First-principles data

Crystal & Space group & System & Theory & Computed minimum vertical band gap [eV] & measured \\
\hline
ordered In$_{0.5}$Al$_{0.5}$P$_{0.5}$As$_{0.5}$ & P3m1, No. 156 & (0001) biaxial strain, ε = -0.5% & r²SCAN & 1.767 & - \\
HfZrO4 & Pc & at 4.5 GPa & GGA-PBE & 3.891 & - \\
ordered SrZr$_{0.5}$Hf$_{0.5}$O$_3$ & P4/mmm, No. 123 & at 8 gigapascals & HSE06@PBE & 5.713 & - \\
rutile HfO$_2$ & - & (001) biaxial strain, ε = -1.5% & DFT-LDA & 3.978 & unstrained HfO2 (phase not stated): smallest direct gap = 5.9 eV \\
anatase-type SnO2 & I41/amd & - & r²SCAN & 2.647 & SnO2 (P42/mnm): band gap = 3.5 eV (approximate) \\
O3-NaScO$_2$ & R-3m, No. 166 & - & DFT-LDA & 4.646 & - \\
Ge3 Si2 Sn1 & Imm2, No. 44 & uniaxially strained by -3% along [010] & HSE06@PBE & 1.072 & - \\
Ni1 Rb2 Te2 & Immm, No. 71 & [100], [010] shear strain component = +3% & HSEsol & 2.124 & - \\
AuBr & P42/ncm & +0.8% biaxial strain in the (001) plane & rev-vdW-DF2 & 1.258 & - \\
As1 O8 Sb1 Ta2 & P1, No. 1 & - & GW (G0W0 from PBE) & 3.985 & - \\
ordered AlSe$_{0.75}$S$_{0.25}$ & Cm, No. 8 & fixed Ga$_4$Se$_3$S cell & rev-vdW-DF2 & 1.349 & - \\
Al2 B2 N5 Sc1 & R3m, No. 160 & - & DFT-LDA & 2.736 & - \\
hexagonal WO3 & P6/mmm & at 8 GPa & GGA-PBE & 1.378 & WO3 (P21/c) at ambient pressure: smallest direct gap = 3.5 eV (direct optical gap, photoelectrochemical) \\
Ba3 O9 Sn1 Ti2 & P4/mmm, No. 123 & (100) biaxial strain, ε = +1% & PBE0+D3(BJ)-ATM & 4.066 & - \\
InScNAs & P3m1 & - & PBE0 & 1.337 & - \\
wurtzite AlN & - & - & PBEsol+D3 & 4.181 & band gap = 6.3 eV (2H wurtzite, direct) \\
orthorhombic Ba2SiO4 & Pnma & - & PBE+D3(BJ) & 4.951 & - \\
ordered Sn$_{0.5}$Ge$_{0.5}$Se$_{0.5}$Te$_{0.5}$ & Pmn2$_1$, No. 31 & uniaxially strained by -0.75% along [100] & GW (G0W0 from PBE) & 0.765 & - \\
C1 Si1 & P3m1, No. 156 & [0001], [1-100] shear strain component = +1.12% & HSE06@PBE & 3.879 & unstrained C1 Si1 (3C, F-43m): smallest direct gap = 6.0 eV (298 K) \\
GaAl2AsSb2 & Pm & +0.75% shear strain between [010] and [100] & GW (G0W0 from PBEsol) & 1.014 & - \\
Ba1 O9 Pb2 Sn3 & P4/mmm, No. 123 & - & HSEsol & 2.692 & - \\
Si2GeN4 & P21/m & +2% uniaxial strain along [100], other dimensions held & GGA-PBE & 3.904 & - \\
Cl2 Se3 & P2$_1$/c, No. 14 & - & PBE+D3(BJ) & 1.615 & - \\
S1 Se5 W3 & - & 2D form & HSE06@PBE & 2.276 & - \\
InGa2AlP4 & P-4m2 & +4.5% uniaxial strain along [001] & HSE06@PBE & 2.118 & - \\
wurtzite BeO & - & - & GW (G0W0 from LDA) & 10.70 & band gap = 10.6 eV (wurtzite) \\
Cu2 S4 Sn1 Zn1 & I-4, No. 82 & (001) biaxial strain, ε = -1% & PBE+D3(BJ) & 0.260 & - \\
ordered Zn$_{0.5}$Hg$_{0.5}$S$_{0.5}$Se$_{0.5}$ & P3m1, No. 156 & at 1.5 gigapascals & HSE06@PBE & 1.252 & - \\
As2 K4 Zn1 & R-3m, No. 166 & - & HSE06@PBE & 1.455 & - \\
Ca1 Cu2 O2 & C2/c, No. 15 & fixed Cu$_2$PbO$_2$ cell & PBE+U & 1.873 & - \\
CsCu2Br3 & Cmcm & - & PBE+rVV10L & 1.745 & optical gap = 3.89 eV (powder, photoluminescence excitation peak at room temperature) \\
Ba2 Bi2 O5 & P2$_1$/c, No. 14 & (001) biaxial strain, ε = +2.4% & mBJ & 2.805 & - \\